Zn$_3$Mo$_2$O$_9$ (space group P2$_1$/m, no. 11), vanadium-for-Mo substitution (site 1 of 2), 1 of 4 replaced by SCAN0 (remark: doubtful: a label or description may not fit the structure that was computed) => calculated largest E$_g$ near the Fermi energy 4.031 eV
MgCdSSe (space group P3m1, no. 156), Ag-for-Mg substitution (Ag$_\text{Mg}$) (next to 4 Se), 1 of 8 replaced by DFT (r2SCAN) (remark: doubtful: the moment doesn't fit the electron count, so bands are partly filled on this k-mesh) => calculated largest E$_g$ near the Fermi energy 1.688 eV, calculated energy separation between the highest filled and lowest empty states 0.000 eV
GaAl$_5$As$_5$Sb (space group P3m1, no. 156), Se-for-Sb substitution (Se$_\text{Sb}$), 1 of 4 replaced by DFT (r2SCAN) => calculated largest E$_g$ near the Fermi energy 1.025 eV, calculated energy separation between the highest filled and lowest empty states 0.000 eV
barium triselenide (space group Pc, no. 7), neutral Se vacancy (V$_\text{Se}$) (site 1 of 3), 32-atom supercell by PBE0 => calculated largest E$_g$ near the Fermi energy 2.228 eV, calculated energy separation between the highest filled and lowest empty states 2.228 eV; vs lab value: undoped BaSe3 (P-421m): band gap = 1.6 eV (powder, optical absorption edge)
Cd$_5$ZnSe$_3$Te$_3$ (space group P3m1, no. 156), neutral antisite Se on the Te sublattice (Se$_\text{Te}$) (site 1 of 3), 36-atom supercell by r²SCAN+D3(BJ) => calculated largest E$_g$ near the Fermi energy 0.723 eV, calculated energy separation between the highest filled and lowest empty states 0.723 eV
InGa$_7$P$_8$ (space group R3m, no. 160), Te-for-P substitution (Te$_\text{P}$) (site 3 of 8), 1 of 24 replaced by DFT (PBEsol) => calculated largest E$_g$ near the Fermi energy 1.156 eV, calculated energy separation between the highest filled and lowest empty states 0.000 eV
K$_5$PdO$_2$I (space group P4/mmm, no. 123) by MS1 => calculated largest E$_g$ near the Fermi energy 0.873 eV, calculated energy separation between the highest filled and lowest empty states 0.873 eV
MgZn$_5$S$_4$Se$_2$ (space group Cm, no. 8), In-for-Zn substitution (In$_\text{Zn}$) (site 4 of 5), 1 of 10 replaced by DFT (r2SCAN) => calculated largest E$_g$ near the Fermi energy 1.813 eV, calculated energy separation between the highest filled and lowest empty states 0.000 eV